| Formula | Symmetry | Case | Method | Remark | Result | experimental value |
|---|---|---|---|---|---|---|
| tetragonal Mg2PbSe4 (magnesium lead selenide) | No. 121 | - | DD-r2SCANH | - | calculated band-gap energy 1.9 eV | - |
| HfAgZn2 | Fm-3m | - | r²SCAN | - | E_form -0.1 eV per atom | - |
| tetragonal SnSi6C | No. 111 | -1.2% biaxial strain in the (001) plane | MS2 | - | atomic volume 18 Å³/atom | - |
| monoclinic ordered SnPtS3.5Te0.5 | No. 8 | +3.6% shear strain between [001] and [010] | PET-MAD-S 1.6 (machine-learned potential) | without LO-TO splitting | ω_max(Γ) 327 cm^-1 | - |
| C16 Zr2Ni | No. 140 | +1.5% uniaxial strain along [110] | r²SCAN | - | unit-cell parameter a 6.480 angstrom; lattice parameter c 5.234 angstrom; D_calc 7.291 g/cm3; average distance from each atom to its closest neighbor 2.708 angstrom; shortest Zr–neighbor distance in the first coordination shell 2.733 angstrom; distance from Zr to its farthest first-shell neighbor 3.468 angstrom | unstrained Zr2Ni (CuAl2 (C16) type, I4/mcm): a = 6.483, c = 5.267 Å (298 K); unstrained Zr2Ni (I4/mcm): density = 7.234 g/cm³ (single crystal, 293 K) |
| trigonal InGa5P5Sb | No. 156 | +2.4% biaxial strain in the (0001) plane, other dimensions held | r²SCAN | without LO-TO splitting | ω_max(Γ) 362 cm^-1 | - |
| Na4AuCl3 | Pm-3m | - | HSE | - | D_calc 3.372 g/cm3; average distance from each atom to its closest neighbor 2.898 angstrom; unit-cell parameter a 5.796 angstrom; Na-site bond length averaged over the 6 nearest neighbours 2.898 angstrom | - |
| tetragonal Li5PS | No. 123 | - | r2SCAN+D3(BJ)-ATM | without LO-TO splitting | ω_max(Γ) 501 cm^-1 | - |
| monoclinic ordered Ba0.5Sr0.5Ag2S2 | No. 12 | - | GGA-PBEsol | doubtful | total (electronic + ionic) dielectric constant 16 | - |
| orthorhombic Nb-Au-Li compound NbAuLi | No. 67 | on the lattice of NbAuAg | HSE | - | calculated band-gap energy 0.0 eV | - |
| Ga3P2As | Pmm2 | on the lattice of In3P2As | r²SCAN | - | average distance from each atom to its closest neighbor 2.566 angstrom; Ga-site bond length averaged over the 4 nearest neighbours 2.587 angstrom | - |
| orthorhombic lanthanum orthotantalate | No. 36 | +2% uniaxial strain along [010] | SevenNet-0 (machine-learned potential) | - | atomic volume 14 Å³/atom | unstrained LaTaO4 (Cmc21): volume = 13.61 Å³/atom (diffraction) |